DFT results

Crystal & Space group & System & Functional & Remark & Result & experiment \\
\hline
EuF2 & #225 & - & PBEsol & - & compression modulus 76 GPa & bulk modulus 64.4 GPa (fluorite, single crystal, 300 K, adiabatic, from single-crystal constants, ultrasonic pulse) \\
CuH & P63mc & - & r2SCAN & - & volume 7.9 Å^3/atom & volume 8.36 Å³/atom (diffraction) \\
tetragonal InTlSe2 & #140 & - & revTPSS & - & formation energy per atom -0.55 eV/atom & - \\
KH3Se2O6 & #60 & - & HSEsol & - & formation energy per atom -1.11 eV/atom & formation enthalpy -1329.1 kJ/mol, or -1.1479 eV/atom (polycrystal, 298.15 K, solution calorimetry) \\
orthorhombic ZnGeN2 & #33 & - & rVV10 & - & lattice constant a 5.544 Å; cell parameter along the b axis 6.528 Å; c 5.285 Å & a = 5.467, b = 6.446, c = 5.191 Å (powder XRD, on the paper's own axes) \\
wurtzite InN & #186 & - & HSEsol & the highest polar mode's & TO phonon frequency at Γ 489 cm⁻¹ & zone-centre TO phonon 451 cm⁻¹ (wurtzite, A1) \\
CeS & #225 & - & r2SCAN+D4 & - & compression modulus 76 GPa & bulk modulus 82 GPa \\
Tl3TaS4 & I-43m & - & r2SCAN+rVV10, corrected for spin-orbit coupling & - & formation energy per atom -0.73 eV/atom & - \\
InSb2Se4Br & #12 & based on the r²SCAN-rVV10 crystal structure & G0W0@r2SCAN & - & calculated VBM–CBM gap 1.71 eV & band gap 1.35 eV (UV-vis diffuse reflectance) \\
Al20V2La & #227 & - & LAK & - & lattice constant a 14.518 Å & a = 14.623 Å (293 K, diffraction) \\
cubic spinel Cr2CdO4 & - & - & BEEF-vdW & without LO-TO splitting & highest-frequency Γ mode without LO–TO splitting 639 cm⁻¹ & highest zone-centre phonon 647 cm⁻¹ (cubic spinel, single crystal, 290 K, Raman scattering) \\
o-SiP & - & - & rVV10 & - & formation energy per atom -0.14 eV/atom & formation enthalpy -62 kJ/mol, or -0.321 eV/atom (298 K, relative to white phosphorus) \\